Computed values

## monoclinic Ag₂Cl₄HfI₂ in P2/c, #13
r2SCAN+rVV10 results
volume: 29.3 Å³ per atom

## orthorhombic Co₂HfTa₃ in Fmm2, #42
r²SCAN results
bulk elastic modulus: 210 GPa

## tetragonal Cl₂Na₂Nb₄O₅ in I4/mmm, #139
r²SCAN results
shear modulus μ: 55 GPa
elastic modulus (E): 136 GPa

## Lu2Ni2O7 in Imma
r2SCAN+U results
mass density: 8.47 g/cc
E_compound − E_competing phases: 98 meV/atom

## orthorhombic Bi₄Gd₂O₉ in Ibam, #72
r²SCAN results
E_f: -2.09 eV/atom

## pyrochlore Hf₂O₇Y₂
r2SCAN+rVV10 results
shear modulus μ: 104 GPa
elastic modulus (E): 263 GPa

## orthorhombic HfZn in Cmcm, #63, (111) face
PBEsol results
surface energy: 1.73 J/m2

## rhombohedral GaPSZn in R3m, #160
r2SCAN+rVV10 results
mass density: 4.16 g/cc
E_compound − E_competing phases: 25 meV/atom
cohesive energy (E_coh): 3.55 eV/atom

## calcite-type BLuO₃, (11-26) face
r²SCAN results
surface energy: 1.10 J/m2

## trigonal KN₂OZr₂ in P3m1, #156
r²SCAN results
E_f: -1.98 eV/atom

## B20 MnSi in P213
r²SCAN results
volume: 11.8 Å³ per atom
lab value: volume 11.84 Å³/atom (diffraction)

## Ba2PbMoO6 in Cmc21
r²SCAN results
E_f: -2.43 eV/atom

## triclinic BC₁₆Ga₁₅TiV₄₇ in P1, #1
r²SCAN results
elastic modulus (E): 247 GPa

## rhombohedral Cu₃GeO₁₁Ta₃ in R-3c, #167
r2SCAN+U results
E_compound − E_competing phases: 19 meV/atom

## monoclinic Cr₃Nb₉S₁₆ in C2/m, #12, (001) face
r²SCAN results
remark: on (001), next to Cr
dissociation barrier of adsorbed CH₄ (r2SCAN): 1.62 eV
r2SCAN CH₄(g) dissociative chemisorption barrier: 1.26 eV
r2SCAN energy of CH₄ fragments coadsorbed on neighboring sites: 0.69 eV
CH₄ dissociation TS energy (r2SCAN): 1.26 eV

## orthorhombic BeF₄Mg in Cmcm, #63
r2SCAN+rVV10 results
E_f: -3.67 eV/atom

## cubic Al₇Hf₆Pd₁₆ in Fm-3m, #225
LDA results
E_f: -0.88 eV/atom

## triclinic BiGdO₁₈PV₅ in P1, #1
HSE06 results
theoretical smallest direct gap: 4.22 eV

## orthorhombic Cd₂MgO₄Zn in Imma, #74
HSE06 (on a learned potential's structures, which DFT didn't relax again where its forces were small, with any size correction from that potential's own relaxations, and in HSE06's lattice) results
remark: here with no correction for the supercell's size
V_O diffusion barrier E_mig for transport in all three directions at the HSE06 level: 1.60 eV

## hexagonal B₂MoOs in P-6m2, #187
r²SCAN results
total magnetic moment per atom: 0.00 Bohr magnetons per atom

## monoclinic Ca₂Ge₃O₈ in C2/m, #12
r²SCAN results
E_f: -2.36 eV/atom

## hexagonal La₁₆ScSi₁₈ThZn₁₈ in P-6, #174
r²SCAN results
theoretical bandgap energy: 0.00 eV

## V3Se3S in P21/m
r²SCAN results
mass density: 4.82 g/cc
E_compound − E_competing phases: 60 meV/atom
cohesive energy (E_coh): 4.56 eV/atom
density of states at the Fermi level: 0.24 per eV per atom

## monoclinic Ag₂Ga₂S₃Te in C2, #5
r²SCAN results
total magnetic moment per atom: 0.00 Bohr magnetons per atom